{"compound": "PbFCl-type bismuthyl bromide", "experiment": "a = 3.92, c = 8.09 Å (PbFCl type), density = 8.082 g/cm³ (tetragonal, E0_1 type)", "method": "r2SCAN+D3(BJ)", "cell length a [Å]": 3.918, "cell length c [Å]": 8.202, "mass per unit volume [g/cc]": 8.043, "average nearest-neighbor distance ⟨d_NN⟩ [Å]": 2.607, "average distance from Bi to its 4 nearest neighbors [Å]": 2.321}
{"compound": "GaAl2N3", "space_group": "Imm2", "system": "under 9 GPa pressure", "method": "DFT-r2SCAN", "cell length a [Å]": 3.080, "lattice parameter b [Å]": 9.239, "cell length c [Å]": 4.351, "mass per unit volume [g/cc]": 4.445, "average nearest-neighbor distance ⟨d_NN⟩ [Å]": 1.871, "shortest N–X distance (X in the first shell) [Å]": 1.859}
{"compound": "Cs2CdCl2Br2", "space_group": "I4/mmm", "method": "DFT-r2SCAN", "cell length a [Å]": 5.347, "cell length c [Å]": 17.63, "mass per unit volume [g/cc]": 4.012, "average nearest-neighbor distance ⟨d_NN⟩ [Å]": 2.954}
{"compound": "Fr2BaSrF6", "space_group": "Fm-3m", "system": "under biaxial strain of +1% in the (111) plane", "method": "DFT-HSE06", "cell length a [Å]": 9.930, "mass per unit volume [g/cc]": 5.327, "average nearest-neighbor distance ⟨d_NN⟩ [Å]": 2.635, "shortest Fr–X distance (X in the first shell) [Å]": 3.473, "maximum distance from Fr to its first-shell neighbors [Å]": 3.536, "out-of-plane strain ε_⊥ for the (111) orientation [%]": -1.110}
{"compound": "PbZnSe2", "space_group": "Cm", "method": "rVV10", "cell length a [Å]": 7.137, "lattice parameter b [Å]": 4.121, "cell length c [Å]": 8.434, "mass per unit volume [g/cc]": 6.008, "average nearest-neighbor distance ⟨d_NN⟩ [Å]": 2.631, "average distance from Se to its 3 nearest neighbors [Å]": 2.631}
{"compound": "Cs2Bi2O5", "space_group": "P1", "method": "DFT-PBEsol", "cell length a [Å]": 5.892, "mass per unit volume [g/cc]": 6.093}
{"compound": "MgSnS2", "space_group": "P63mc", "method": "r2SCAN+rVV10", "cell length a [Å]": 3.942, "cell length c [Å]": 14.79, "mass per unit volume [g/cc]": 3.458, "average nearest-neighbor distance ⟨d_NN⟩ [Å]": 2.511}
{"compound": "LiCd2GaS4", "space_group": "I-42m", "system": "under biaxial strain of +3% in the (001) plane", "method": "DFT-HSE06", "cell length a [Å]": 5.926, "cell length c [Å]": 10.58, "mass per unit volume [g/cc]": 3.843, "average nearest-neighbor distance ⟨d_NN⟩ [Å]": 2.389, "maximum distance from S to its first-shell neighbors [Å]": 2.549, "out-of-plane strain ε_⊥ for the (001) orientation [%]": -4.048}
{"compound": "Mg2RuGa3", "space_group": "R-3m", "system": "under biaxial strain of -1% in the (0001) plane", "method": "DFT-r2SCAN", "cell length a [Å]": 5.183, "cell length c [Å]": 12.49, "mass per unit volume [g/cc]": 6.151, "average nearest-neighbor distance ⟨d_NN⟩ [Å]": 2.688, "shortest Ga–X distance (X in the first shell) [Å]": 2.564, "maximum distance from Ga to its first-shell neighbors [Å]": 3.066}
{"compound": "In3GaPSb3", "space_group": "R3m", "method": "DFT-r2SCAN", "cell length a [Å]": 4.446, "cell length c [Å]": 43.71, "mass per unit volume [g/cc]": 5.395, "average nearest-neighbor distance ⟨d_NN⟩ [Å]": 2.669, "shortest Ga–X distance (X in the first shell) [Å]": 2.652, "maximum distance from Ga to its first-shell neighbors [Å]": 2.701}
{"compound": "Zr2GaN", "space_group": "R3m", "method": "DFT-r2SCAN", "cell length a [Å]": 3.250, "cell length c [Å]": 21.19, "mass per unit volume [g/cc]": 6.843, "average nearest-neighbor distance ⟨d_NN⟩ [Å]": 2.428}
{"compound": "Au2AgZn", "space_group": "P4/mmm", "system": "under 6 GPa pressure", "method": "DFT-r2SCAN", "cell length a [Å]": 2.972, "mass per unit volume [g/cc]": 14.87, "average nearest-neighbor distance ⟨d_NN⟩ [Å]": 2.714, "shortest Ag–X distance (X in the first shell) [Å]": 2.868, "maximum distance from Ag to its first-shell neighbors [Å]": 2.972, "volumetric change [%]": -4.029}
{"compound": "1T-niobium(IV) sulfide", "experiment": "NbS2 (P-3m1): a = 3.42, c = 5.938 Å (film, 293 K, synchrotron powder XRD); NbS2 (phase not stated): density = 4.4 g/cm³", "method": "r2SCAN+D3(BJ)", "cell length a [Å]": 3.371, "cell length c [Å]": 5.892, "mass per unit volume [g/cc]": 4.496, "average nearest-neighbor distance ⟨d_NN⟩ [Å]": 2.473, "average distance from Nb to its 6 nearest neighbors [Å]": 2.473}
{"compound": "spinel cadmium indium oxide", "space_group": "Fd-3m", "experiment": "a = 9.166 Å (diffraction), density = 6.92 g/cm³ (spinel, powder)", "method": "DFT-r2SCAN", "cell length a [Å]": 9.201, "mass per unit volume [g/cc]": 6.925, "average nearest-neighbor distance ⟨d_NN⟩ [Å]": 2.188, "shortest O–X distance (X in the first shell) [Å]": 2.186, "maximum distance from O to its first-shell neighbors [Å]": 2.201}
{"compound": "Ti4Cr", "space_group": "I4/m", "system": "under biaxial strain of -1.5% in the (001) plane", "method": "DFT-PBEsol", "cell length a [Å]": 6.978, "cell length c [Å]": 3.104, "mass per unit volume [g/cc]": 5.350, "average nearest-neighbor distance ⟨d_NN⟩ [Å]": 2.546, "shortest Cr–X distance (X in the first shell) [Å]": 2.546, "maximum distance from Cr to its first-shell neighbors [Å]": 2.546}
{"compound": "In3Ga2As4Sb", "space_group": "R3m", "method": "DFT-r2SCAN", "cell length a [Å]": 4.260, "cell length c [Å]": 52.46, "mass per unit volume [g/cc]": 5.470, "average nearest-neighbor distance ⟨d_NN⟩ [Å]": 2.558, "shortest In–X distance (X in the first shell) [Å]": 2.622, "maximum distance from In to its first-shell neighbors [Å]": 2.828}
{"compound": "NaAg4Br5", "space_group": "I4/mmm", "system": "under biaxial strain of +0.8% in the (001) plane", "method": "DFT-HSE06", "cell length a [Å]": 4.176, "cell length c [Å]": 29.02, "mass per unit volume [g/cc]": 5.604, "average nearest-neighbor distance ⟨d_NN⟩ [Å]": 2.886, "shortest Ag–X distance (X in the first shell) [Å]": 2.866, "maximum distance from Ag to its first-shell neighbors [Å]": 2.953}
{"compound": "Rb2KInBr4", "space_group": "P2/m", "system": "under uniaxial strain of +2% in the [001] direction", "method": "DFT-r2SCAN", "cell length a [Å]": 8.192, "lattice parameter b [Å]": 4.772, "cell length c [Å]": 8.485, "mass per unit volume [g/cc]": 3.421, "average nearest-neighbor distance ⟨d_NN⟩ [Å]": 3.364, "shortest In–X distance (X in the first shell) [Å]": 3.351}
{"compound": "IBrCl2", "space_group": "Cm", "method": "rVV10", "cell length a [Å]": 8.768, "lattice parameter b [Å]": 7.018, "cell length c [Å]": 6.555, "mass per unit volume [g/cc]": 3.423, "average nearest-neighbor distance ⟨d_NN⟩ [Å]": 2.450, "mean nearest-neighbor distance d_NN(I) [Å]": 2.463}
{"compound": "Sn2PtSSe5", "space_group": "P3m1", "system": "under 4 GPa pressure", "method": "r2SCAN+rVV10", "cell length a [Å]": 3.725, "cell length c [Å]": 16.35, "mass per unit volume [g/cc]": 7.261, "average nearest-neighbor distance ⟨d_NN⟩ [Å]": 2.600}
{"compound": "RuPtAl2", "space_group": "P4/mmm", "method": "DFT-r2SCAN", "cell length a [Å]": 4.176, "cell length c [Å]": 3.121, "mass per unit volume [g/cc]": 10.68, "average nearest-neighbor distance ⟨d_NN⟩ [Å]": 2.607}
{"compound": "SnGeSi2O8", "space_group": "Immm", "method": "DFT-r2SCAN", "cell length a [Å]": 5.725, "lattice parameter b [Å]": 6.131, "cell length c [Å]": 6.296, "mass per unit volume [g/cc]": 5.644, "average nearest-neighbor distance ⟨d_NN⟩ [Å]": 1.820}
{"compound": "Ba3In2O6", "space_group": "I4/mmm", "system": "under biaxial strain of +2% in the (110) plane", "experiment": "unstrained Ba3In2O6 (I4/mmm): a = 4.187, c = 21.704 Å (diffraction)", "method": "DFT-r2SCAN", "cell length a [Å]": 4.221, "cell length c [Å]": 22.09, "mass per unit volume [g/cc]": 6.229, "average nearest-neighbor distance ⟨d_NN⟩ [Å]": 2.276, "shortest In–X distance (X in the first shell) [Å]": 2.094, "maximum distance from In to its first-shell neighbors [Å]": 2.150}
{"compound": "Mg2AgGaTe4", "space_group": "I-42m", "system": "under uniaxial strain of +4.5% in the [001] direction", "method": "DFT-HSE06", "cell length a [Å]": 6.332, "cell length c [Å]": 13.04, "mass per unit volume [g/cc]": 4.679, "average nearest-neighbor distance ⟨d_NN⟩ [Å]": 2.709, "shortest Mg–X distance (X in the first shell) [Å]": 2.806, "maximum distance from Mg to its first-shell neighbors [Å]": 2.806}
{"compound": "Na2AgF3", "space_group": "Immm", "method": "DFT-r2SCAN", "cell length a [Å]": 3.273, "lattice parameter b [Å]": 4.725, "cell length c [Å]": 10.22, "mass per unit volume [g/cc]": 4.431, "average nearest-neighbor distance ⟨d_NN⟩ [Å]": 2.290}
{"compound": "ScAuGe", "space_group": "F-43m", "system": "+0.8% uniaxial strain along [111]", "method": "DFT-r2SCAN", "cell length a [Å]": 6.247, "mass per unit volume [g/cc]": 8.572, "average nearest-neighbor distance ⟨d_NN⟩ [Å]": 2.701, "shortest Sc–X distance (X in the first shell) [Å]": 2.703, "maximum distance from Sc to its first-shell neighbors [Å]": 2.710, "mean lateral strain ε_lat [%]": -0.207}
{"compound": "HfVSi2O7", "space_group": "C2", "system": "at 4.5 GPa", "method": "DFT-HSE06", "cell length a [Å]": 6.476, "lattice parameter b [Å]": 8.422, "cell length c [Å]": 4.678, "mass per unit volume [g/cc]": 5.289, "average nearest-neighbor distance ⟨d_NN⟩ [Å]": 1.698, "shortest Si–X distance (X in the first shell) [Å]": 1.595}
{"compound": "Sn2Si3", "space_group": "Imm2", "system": "under 1.5 GPa pressure", "method": "DFT-r2SCAN", "cell length a [Å]": 4.111, "lattice parameter b [Å]": 4.146, "cell length c [Å]": 29.38, "mass per unit volume [g/cc]": 4.267, "average nearest-neighbor distance ⟨d_NN⟩ [Å]": 2.500, "shortest Si–X distance (X in the first shell) [Å]": 2.407}
{"compound": "Al4NPAs2", "space_group": "P-42m", "system": "under biaxial strain of -2% in the (001) plane", "method": "DFT-HSE06", "cell length a [Å]": 5.171, "cell length c [Å]": 5.382, "mass per unit volume [g/cc]": 3.494, "average nearest-neighbor distance ⟨d_NN⟩ [Å]": 2.134, "shortest N–X distance (X in the first shell) [Å]": 1.987, "maximum distance from N to its first-shell neighbors [Å]": 1.987}
{"compound": "HfPt2Ni", "space_group": "P4/mmm", "method": "DFT-r2SCAN", "cell length a [Å]": 3.936, "cell length c [Å]": 3.881, "mass per unit volume [g/cc]": 17.33, "average nearest-neighbor distance ⟨d_NN⟩ [Å]": 2.764}
{"compound": "Ru2Ir", "space_group": "P-6m2", "method": "DFT-PBEsol", "cell length a [Å]": 2.702, "cell length c [Å]": 12.87, "mass per unit volume [g/cc]": 16.09, "average nearest-neighbor distance ⟨d_NN⟩ [Å]": 2.640}
{"compound": "strontium polonide", "space_group": "Fm-3m", "experiment": "a = 6.796 Å, density = 6.3 g/cm³ (halite type)", "method": "DFT-r2SCAN", "cell length a [Å]": 6.857, "mass per unit volume [g/cc]": 6.110, "average nearest-neighbor distance ⟨d_NN⟩ [Å]": 3.429, "average distance from Po to its 6 nearest neighbors [Å]": 3.429}